LDA gives Al3In3PAs5 (space group P3m1, #156) a volume of 24.4 Å³/atom.
PBEsol gives Al4Ag3 (space group I4/mmm, #139) a volume of 16.3 Å³/atom.
LDA gives Ti2SnPbO6 (space group P4/mmm, #123) a volume of 11.7 Å³/atom.
r²SCAN predicts that SrBaTi2O6 (space group Amm2) has a volume of 12.5 Å³/atom.
PET-OMat-S (machine-learned potential) gives In2AuNi (space group P2/m, #10) (+1.5% isotropic strain within the (100) plane) a volume of 20.6 Å³/atom.
PBE predicts that ZnMg (space group P63/mmc, #194) has a volume of 18.2 Å³/atom.
PBEsol predicts that Al2RuCo (space group P4/mmm, #123) (uniaxial strain ∥ [001]: +3%) has a volume of 12.4 Å³/atom.
PBE predicts that Ge3ZrSn2O9 (space group P-3m1, #164) has a volume of 14.2 Å³/atom.
SevenNet-0 (machine-learned potential) gives fcc Au a volume of 18.1 Å³/atom. Experimentally, it has a volume of 16.96 Å³/atom (diffraction).
PBE gives Pt4GeSi3 (space group R3m) a volume of 15.6 Å³/atom.
PBEsol predicts that FeRuBi2O6 (space group R3, #146) (+1% isotropic strain within the (0001) plane) has a volume of 12.1 Å³/atom.
LDA gives MnCr3Si4 (space group R3, #146) (+0.8% isotropic strain within the (0001) plane) a volume of 11.5 Å³/atom.
PBE gives GeScSbTe4 (space group I-4m2, #119) (uniaxial strain ∥ [001]: +1.5%) a volume of 31.6 Å³/atom.
vdW-DF-cx gives Ba2OBr2 (space group Ibam) a volume of 30.8 Å³/atom.
r²SCAN predicts that hexagonal CdS has a volume of 25.5 Å³/atom. When it is measured, the volume is 25.12 Å³/atom (diffraction).
PET-OMat-S (machine-learned potential) gives Sc2CdTe4 (space group I-4, #82) (uniaxial strain ∥ [001]: -1.5%) a volume of 37.9 Å³/atom.